TiNb4 (Fmmm) by r2SCAN => a 3.301 Å, lattice parameter b 4.566 Å, lattice parameter c 23.62 Å, density ρ 7.825 g cm⁻³, mean distance to the closest neighbouring atom 2.817 Å, avg. distance from Ti to its 8 NNs 2.832 Å
V10InGa (C2/m), +2% biaxial strain in the (100) plane by r2SCAN => a 8.637 Å, lattice parameter b 6.319 Å, lattice parameter c 6.689 Å, density ρ 6.736 g cm⁻³, mean distance to the closest neighbouring atom 2.543 Å, minimum distance from Ga to its nearest neighbors 2.675 Å
Zr3S2Se4 (P-3m1), +2% biaxial strain in the (0001) plane by r2SCAN+D3(BJ) => a 3.824 Å, lattice parameter c 18.02 Å, density ρ 4.759 g cm⁻³, mean distance to the closest neighbouring atom 2.663 Å, minimum distance from S to its nearest neighbors 2.597 Å, largest S–ligand distance in the first coordination shell 2.597 Å
fluorite cadmium difluoride (Fm-3m) by r2SCAN => a 5.403 Å, density ρ 6.333 g cm⁻³, mean distance to the closest neighbouring atom 2.340 Å, avg. distance from Cd to its 8 NNs 2.340 Å [expt.: a = 5.388 Å (diffraction), density = 6.33 g/cm³ (298 K)]
NiCoRuW (Pmmm) by r2SCAN => a 3.636 Å, lattice parameter b 3.681 Å, lattice parameter c 3.733 Å, density ρ 13.38 g cm⁻³, mean distance to the closest neighbouring atom 2.587 Å
Ni4Nb4SiGe3 (I4mm), uniaxial strain ε = +0.75% along [110] by r2SCAN => a 5.108 Å, lattice parameter c 12.96 Å, density ρ 8.371 g cm⁻³, mean distance to the closest neighbouring atom 2.435 Å, minimum distance from Ge to its nearest neighbors 2.355 Å, largest Ge–ligand distance in the first coordination shell 2.696 Å
Cd2SeTe (R3m), +1% uniaxial strain along [0001] by r2SCAN => a 4.476 Å, lattice parameter c 22.22 Å, density ρ 5.574 g cm⁻³, mean distance to the closest neighbouring atom 2.709 Å, minimum distance from Se to its nearest neighbors 2.663 Å, largest Se–ligand distance in the first coordination shell 2.710 Å
monoclinic wolframite scandium orthoniobate, uniaxial strain ε = -1% along [001] by r2SCAN => a 4.844 Å, lattice parameter b 5.696 Å, lattice parameter c 5.042 Å, density ρ 4.820 g cm⁻³, mean distance to the closest neighbouring atom 1.940 Å, minimum distance from O to its nearest neighbors 1.881 Å
Al2InP2As (P3m1) by r2SCAN => a 4.007 Å, lattice parameter c 9.887 Å, density ρ 3.691 g cm⁻³, mean distance to the closest neighbouring atom 2.431 Å, minimum distance from As to its nearest neighbors 2.436 Å, largest As–ligand distance in the first coordination shell 2.551 Å
PtLiF6 (R-3) by r2SCAN (remark: doubtful) => a 7.035 Å, mean distance d_avg of the 12 nearest atoms from the Li site 2.680 Å [expt.: a = 5.024, c = 13.623 Å]
SnCdCuAgSeS3 (P1), -3% biaxial strain parallel to (010) by r2SCAN => a 5.470 Å, lattice parameter b 5.849 Å, lattice parameter c 6.898 Å, density ρ 5.209 g cm⁻³, mean distance to the closest neighbouring atom 2.387 Å, minimum distance from Sn to its nearest neighbors 2.430 Å
ScZrY2P2 (Immm), +1.6% biaxial strain parallel to (001) by r2SCAN => a 4.084 Å, lattice parameter b 4.108 Å, lattice parameter c 15.24 Å, density ρ 4.883 g cm⁻³, mean distance to the closest neighbouring atom 2.873 Å, minimum distance from Sc to its nearest neighbors 2.842 Å